{"compound": "SnTi2Pb3O9", "space_group": "Cm", "system": "-4.5% uniaxial strain along [001]", "method": "DFT-r2SCAN", "cell volume per atom [Å³/atom]": 12.7}
{"compound": "Sn2Mo2Se3Te5", "space_group": "Cm", "system": "at 8 GPa", "method": "rev-vdW-DF2", "cell volume per atom [Å³/atom]": 23.3}
{"compound": "chalcopyrite silver indium disulfide", "method": "DFT-HSE06", "cell volume per atom [Å³/atom]": 24.8, "experiment": "volume 24.16 Å³/atom (diffraction)"}
{"compound": "AlSeF", "space_group": "P-1", "method": "rev-vdW-DF2", "cell volume per atom [Å³/atom]": 19.1}